wurtzite SiGe (P6$_{3}$mc) | MS2 | calculated minimum direct band gap: 0.999 eV
W$_{3}$MoSe$_{8}$ (P$\bar{6}$m2) | HSE06@PBE | calculated minimum direct band gap: 1.934 eV
KCdCO$_{3}$F (P$\bar{6}$m2) | B3LYP | calculated minimum direct band gap: 3.830 eV; vs measured: optical gap = 5.11 eV (powder, diffuse reflectance)
InScO$_{3}$ (R32) | HSEsol | calculated minimum direct band gap: 4.644 eV
BiSbSe$_{3}$ (Cc) | PBE+D4 | calculated minimum direct band gap: 0.661 eV
rock-salt RbI (Fm-3m), at 4.5 GPa | rSCAN | calculated minimum direct band gap: 4.979 eV; vs measured: RbI (NaCl structure, Fm-3m) at ambient pressure: band gap = 6.15 eV
In$_{4}$Te$_{2}$SeS (P3m1), (0001) plane strained biaxially by -3% | HSE06@PBE | calculated minimum direct band gap: 0.783 eV
NaAu$_{3}$Se$_{2}$ (P$\bar{3}$m1) | PBEsol+D3(BJ) | calculated minimum direct band gap: 1.082 eV